At the PET-MAD-S 1.6 (machine-learned potential) level, rock-salt ScS (+3% biaxial strain in (111), no Poisson relaxation) shows a lowest Γ-point phonon frequency excluding acoustic modes (imaginary reported as negative) of 284.1 cm-1.
At the PET-MAD-S 1.6 (machine-learned potential) level, ZrHf₂C₃ [P3̄m1] shows a V/N of 13 Å³ per atom.
At the PET-OMAD-S (machine-learned potential) level, Pt₃Ga [I4/mcm] shows an elastic modulus C44 of 83.82 GPa, a Poisson's ratio (Hill) of 0.368, a longitudinal sound velocity vl (polycrystalline) of 4.079 km s⁻¹, a polycrystalline transverse sound velocity of 1.866 km s⁻¹ and an elastic-constant Debye temperature TD of 255.4 K.
According to DFT (PBEsol), Ti2CSn MAX phase [P63/mmc] (+2% uniaxial strain along [0001], other dimensions held) (remark: doubtful: the result may have an error that comes from the set-up or the analysis) has a 300 K lattice-scattering resistivity along c of 27.62 micro-ohm cm.
In experiments on SnS2 (P-3m1), the electron mobility is 46 cm²/(V s) (single crystal, 298 K, n-type, vapor transport, annealed 500 C in sulfur) and the electron mobility is 50 cm²/(V s) (single crystal). At the PBEsol on HSE06 bands+SOC level, 2H-SnS₂ [P3̄m1] shows a directionally averaged electron mobility at room temperature of 75.10 cm²/(V s), an ab-plane electron mobility μe at room temperature of 79.97 cm²/(V s), a c-axis component of the electron mobility tensor at room temperature of 65.36 cm²/(V s), a 300 K electron mobility averaged within the strain plane of 79.97 cm²/(V s), an out-of-plane electron mobility at room temperature under in-plane strain of 65.36 cm²/(V s) and a directionally averaged hole mobility at room temperature of 15.82 cm²/(V s).
Experiment gives LiI (Fm-3m) a Poisson's ratio of 0.262 (NaCl structure, polycrystal, 298 K, Voigt-Reuss-Hill average of single-crystal constants, from single-crystal elastic constants), a longitudinal speed of sound of 2.85 km/s (298 K), a transverse speed of sound of 1.608 km/s (isotropic speed) and a Debye temperature of 178 K (rocksalt, from elastic constants, low-temperature limit). At the PET-OMAD-S (machine-learned potential) level, LiI [Fm3̄m] shows a Poisson's ratio (Hill) of 0.220, a longitudinal sound velocity vl (polycrystalline) of 3.102 km s⁻¹, a polycrystalline transverse sound velocity of 1.859 km s⁻¹ and an elastic-constant Debye temperature TD of 207.7 K.
At the AIREBO (force field) level, C [Fd3̄m] (+2% biaxial strain in (001), no Poisson relaxation) shows a strain-induced change in total energy of 16.33 meV per atom and a direction-averaged in-plane stress σip (positive for tension) of 22.07 GPa.
According to r2SCAN+D3(BJ)-ATM, Al₂N [I4₁/amd] has a DOS within ~0.2 eV of EF of 0.370 states/eV per atom, an isotropically averaged Drude plasma energy of 5.859 eV, an ab-plane unscreened plasma frequency of 6.601 eV, a c-axis Drude plasma frequency of 3.979 eV, a ρ × λ (directional average) of 9.754 10⁻¹⁶ Ω m² and an in-plane ρ0 × λ (⊥ c) of 7.600 10⁻¹⁶ Ω m².
According to PET-OMAD-S (machine-learned potential), Heusler HfNi₂Ga has a bulk modulus B0 of 162 GPa.
At the DFT (PBEsol) level, Mg₃PbS₄ [Pm3̄m] shows a ΔEf of -1.1 eV per atom.
According to WC, Ti₃MoAl₂N₂ [P3m1] (remark: doubtful: it includes the strain energy of another functional's geometry) has a ΔEf of -1.1 eV per atom.
At the DFT (PBEsol) level, 3R-AgInO₂ (+1.2% (0001) biaxial strain) (remark: doubtful: the gap is so narrow that the bands may be inverted) shows a harmonic mean of the directional hole effective masses of 1.420 m0.
In experiments on Sc (P63/mmc), the C13 is 29.4 GPa (295 K, measured values compiled by Hearmon), the C33 is 107 GPa (295 K, measured values compiled by Hearmon), the C44 is 27.7 GPa (single crystal), the Poisson's ratio is 0.279 (α), the longitudinal speed of sound is 5.57 km/s and the transverse speed of sound is 3.07 km/s. According to DFT (PBE), hcp Sc [P63/mmc] has an elastic modulus C13 of 30.44 GPa, an elastic modulus C33 of 99.57 GPa, an elastic modulus C44 of 27.94 GPa, a Poisson's ratio (Hill) of 0.269, a longitudinal sound velocity vl (polycrystalline) of 5.633 km s⁻¹ and a polycrystalline transverse sound velocity of 3.165 km s⁻¹.
According to DFT (PBEsol), MgCd₃Te₄ [Cm] has a crystallographic density Dx of 5.318 g cm⁻³, an average nearest-neighbour interatomic distance of 2.800 Å, a cell parameter a of 16.96 Å, a length of lattice vector b of 4.584 Å, a lattice parameter c of 7.920 Å and a conventional unit cell angle β of 117.8 degrees.
Measurements on unstrained AuAl2 (Fm-3m) find a resistivity of 8 μΩ cm. According to r2SCAN meta-GGA, purple plague (AuAl₂) (+2% (001) biaxial strain) has a room-temperature resistivity of 6 micro-ohm cm.
According to revPBE, MgAgAs-type HfNiSn (+3.6% biaxial strain in (001), no Poisson relaxation) has a computed Eg^dir of 1.073 eV.
In the lab, NiSi2 (Fm-3m) at ambient pressure shows a resistivity of 50 μΩ cm. At the r2SCAN meta-GGA level, NiSi2 [Fm-3m] (at 10 GPa) shows a room-temperature resistivity of 11 micro-ohm cm.
According to DFT (PBEsol), rock-salt CaS [Fm-3m] (+1.2% uniaxial strain along [001]) has a Poisson's ratio (Hill) of 0.218, a longitudinal sound velocity vl (polycrystalline) of 6.564 km s⁻¹, a polycrystalline transverse sound velocity of 3.941 km s⁻¹ and an elastic-constant Debye temperature TD of 459.6 K.
In the lab, TiN (B1, Fm-3m) at ambient pressure shows a Debye temperature of 636 K (calorimetric, computed per mole of metal atoms, not per mole of all atoms, low-temperature specific heat). In the lab, TiN (Fm-3m) at ambient pressure shows a Poisson's ratio of 0.222 (ceramic, hot isostatically pressed at 180 MPa, about 99.3% dense, vibrating discs), a longitudinal speed of sound of 9.4 km/s (Brillouin scattering) and a transverse speed of sound of 5.72 km/s (Brillouin scattering). In the lab, TiN (cubic, Fm-3m) at ambient pressure shows a C44 of 163 GPa. At the DFT (PBEsol) level, rock-salt TiN [Fm-3m] (at 7.5 GPa) shows an elastic modulus C44 of 178.5 GPa, a Poisson's ratio (Hill) of 0.232, a longitudinal sound velocity vl (polycrystalline) of 10.50 km s⁻¹, a polycrystalline transverse sound velocity of 6.205 km s⁻¹ and an elastic-constant Debye temperature TD of 981.2 K.
According to r2SCAN meta-GGA, AuZnAs [F4̄3m] has a V/N of 19 Å³ per atom.
At the DFT-LDA level, Heusler LiRhGa₂ shows a DOS within ~0.2 eV of EF of 0.365 states/eV per atom, a ⟨vF⟩ of 8.487 10⁵ m/s, a modulus of rigidity (Hill average) of 43.09 GPa, an aggregate Young's modulus Y (VRH) of 116.8 GPa, an elastic modulus C11 of 151.6 GPa and an elastic modulus C12 of 125.3 GPa.
In experiments on unstrained SiC (zincblende, F-43m), the electron mass is 0.31 m_e. At the DFT (PBEsol) level, 3C-SiC (+2% (110) biaxial strain) shows a CBM effective mass of 0.29 m0.
In experiments on unstrained ScPt2 (Laves, Fd-3m), the band gap is 0 eV (a metal, no gap). At the r2SCAN meta-GGA level, ScPt2 [Fd-3m] (on the lattice of ScNi2) shows a computed E_gap of 0.0 eV.
According to DFT (PBEsol), RbN₃ [P4/mmm] (+1.5% (100) biaxial strain) has a lowest Γ-point phonon frequency excluding acoustic modes (imaginary reported as negative) of 93.02 cm-1.